{"formula": "HfMoN2", "sg": "P-6m2", "xc": "PBEsol", "θ_D^el [K]": 610.8}
{"formula": "hcp Sr", "sg": "P6_3/mmc", "xc": "PBEsol", "remark": "doubtful", "λ_ep": 0.231, "mean free path of electrons at 300 K [nm]": 19.42}
{"formula": "NaNbS2", "sg": "P63/mmc", "case": "-1.5% uniaxial strain along [0001]", "xc": "r2SCAN", "computed E_g^dir [eV]": 1.588}
{"formula": "zinc-blende CdSe", "sg": "F-43m", "case": "+1.6% biaxial strain in the (001) plane, other dimensions held", "measured": "unstrained CdSe (zincblende, F-43m): band gap 1.7 eV (300 K)", "xc": "HSE06@PBE", "computed energy gap [eV]": 1.26}
{"formula": "hcp Sc", "sg": "P6_3/mmc", "xc": "PBE", "mean density of states in a window of roughly ±0.2 eV centred on E_F [states/eV per atom]": 1.917, "average electron speed at the Fermi level [10⁵ m/s]": 2.438}
{"formula": "NbC", "sg": "Pm-3m", "case": "cell parameters taken from NbO", "xc": "PBEsol", "mean density of states in a window of roughly ±0.2 eV centred on E_F [states/eV per atom]": 0.906}
{"formula": "alpha-Zr", "measured": "volume 23.28 Å³/atom (diffraction)", "xc": "r2SCAN", "volume per atom [Å3/atom]": 23.4}
{"formula": "Al3BP4", "sg": "P-43m", "xc": "PBEsol", "isotropic shear modulus μ (Hill approximation) [GPa]": 57.85, "polycrystalline Young's modulus (Hill) [GPa]": 145.6, "ω_max(Γ) of the simulation cell [cm⁻¹]": 581.2, "energy of mixing ΔE_mix (reference states: BP and AlP, both in space group F-43m) [meV/atom]": 159.1, "ν_VRH": 0.258, "Vickers hardness H_V from an empirical formula [GPa]": 8.736}